Formula, Symmetry, System, experimental value, Method, Remark, Result
Sn₂Pb₂SSe₃, P3m1, at 4.5 GPa, -, PBEsol, doubtful: the gap is so narrow that the bands may be inverted, me* 0.14 m0
hexagonal lanthanum oxysulfide, P3̄m1, -2% uniaxial strain along [1-100], unstrained La2O2S (P-3m1): volume 19.70 Å³/atom (diffraction), r2SCAN, -, average volume per atom 20 A^3/atom